Simulation summary

At the HSE06+D3 level, a freestanding sheet of SnZrBr6 in C2/m, #12 (2 ML) shows a calculated band gap of 2.69 eV.

According to SCAN+rVV10, the (101) surface of MoIr2 in I41/amd (7.6 Å film) has a calculated band gap of 0.00 eV.

At the HSE level, the (100) surface of BaSn2Te3 in C2/c, #15 (14.0 Å slab) shows a calculated band gap of 1.37 eV.

At the GGA-PBEsol level, the (11-20) surface of Ge3C in R-3m, #166 (3.6 Å slab) (remark: doubtful: the gap is so narrow that the bands may be crossed or inverted) shows a calculated band gap of 0.06 eV.

According to PBEsol+D3(BJ), Ag2HgGeTeS3 in P1, #1 has a calculated band gap of 0.38 eV.

Measurements on ZnSiP2 (chalcopyrite, I-42d) find a band gap of 2.1 eV (earlier experiments on single crystals). At the optB86b-vdW level, ZnSiP2 in C2 shows a calculated band gap of 0.79 eV.

According to N12-SX, In3Al2PAs4 in Imm2 has a calculated band gap of 1.55 eV.

According to HSE, a film, in (101) orientation, of CaY4Pt5 (≈10-Å-thick layer, film plane {510} in the underlying cubic frame, outermost Pt exchanged for Ni) has a calculated band gap of 0.00 eV.

At the GGA-PBEsol level, the (010) surface of CsRbPdS2 in Imm2, #44 (11.0 Å slab) shows a calculated band gap of 0.39 eV.

At the WC level, Mg2CdY3Au2Ag in Amm2 shows a calculated band gap of 0.00 eV.

According to HSE, Au4SiO4 in P42/n, #86 has a calculated band gap of 1.80 eV.

As measured, ZnSe (F-43m) has a band gap of 2.69 eV (direct). At the HSE level, zinc monoselenide in C222, #21 shows a calculated band gap of 1.71 eV.